Computed values

1. LiCaFeF6 (P4_2/m): r2SCAN calculated density 3.04 g cm⁻³, energy relative to the most stable decomposition products 25 meV atom⁻¹, cohesion energy 4.78 eV per atom
2. Li2Ta2Se3S (P3m1): r2SCAN formation energy from the elements -1.22 eV per atom
3. Na2FeRuO6 (R3): r2SCAN calculated density 4.30 g cm⁻³, energy relative to the most stable decomposition products 2 meV atom⁻¹, cohesion energy 4.47 eV per atom
4. Ba2AgAuSb2 (P-6m2): PBE volume 32.0 A^3/atom
5. SrGaSn (P-6m2): r2SCAN volume 28.7 A^3/atom; vs measured: SrGaSn (P63/mmc): volume = 27.91 Å³/atom (diffraction)
6. CaOs2B2 (Fddd), no spin: PBE formation energy from the elements -0.23 eV per atom
7. LaSeF (P63/mmc): HSE06 calculated band-gap energy 2.60 eV; vs measured: band gap = 2.81 eV (powder, diffuse reflectance)
8. niccolite (NiAs): r2SCAN modulus of rigidity 58 GPa, E 153 GPa
9. CaTiF6 (Fm-3m): r2SCAN high-frequency dielectric constant ε∞ (r2SCAN) 2.05
10. ScZrCoZn (F-43m): PBE calculated band-gap energy 0.00 eV
11. LiVO2F2 (P21/m): r²SCAN+U total magnetic moment per atom 0.00 μB/atom
12. V2SeS (P-6m2), transition: Néel: r²SCAN+rVV10 fit to orders Curie–Weiss temperature ΘCW from exchange parameters fitted to magnetic orderings -1479 K
13. briartite (Cu2FeGeS4): r2SCAN calculated density 4.33 g cm⁻³, energy relative to the most stable decomposition products -7 meV atom⁻¹, cohesion energy 3.99 eV per atom; vs measured: density = 4.26 g/cm³ (tetragonal, X-ray density)
14. Na3Pt10Si5 (R32): r2SCAN total magnetic moment per atom 0.00 μB/atom
15. LiEuF3 (R-3c): r²SCAN+rVV10 formation energy from the elements -3.75 eV per atom
16. Rb2CoPdF6 (C2/m): r²SCAN+U volume 15.8 A^3/atom
17. LiSiBO4 (I-4): PBE calculated density 2.69 g cm⁻³, energy relative to the most stable decomposition products 64 meV atom⁻¹, cohesion energy 6.06 eV per atom
18. AgAlS2 (P3m1): r²SCANh calculated smallest direct band-gap energy Eg,dir 3.02 eV, calculated density 4.51 g cm⁻³, energy relative to the most stable decomposition products 77 meV atom⁻¹; vs measured: AgAlS2 (chalcopyrite, I-42d): band gap = 3.13 eV, density = 3.94 g/cm³
19. Tl2MnPdF6 (P4/mmm): r²SCAN+U max. atomic moment 4.13 μB, spontaneous magnetization 0.00 T, ferromagnetic stabilization energy relative to the lowest competing magnetic order -200 meV per magnetic atom
20. Rb2LiNiF6 (C2/m): r²SCAN+U volume 13.8 A^3/atom
21. Bi3S4Br (C2/m): r²SCAN+rVV10 formation energy from the elements -0.52 eV per atom
22. NaHfON (R-3m): r²SCAN+rVV10 volume 12.4 A^3/atom
23. K2NbO3F (I4mm): r2SCAN volume 15.3 A^3/atom
24. LuCo3Be2 (P6/mmm): PBE formation energy from the elements -0.28 eV per atom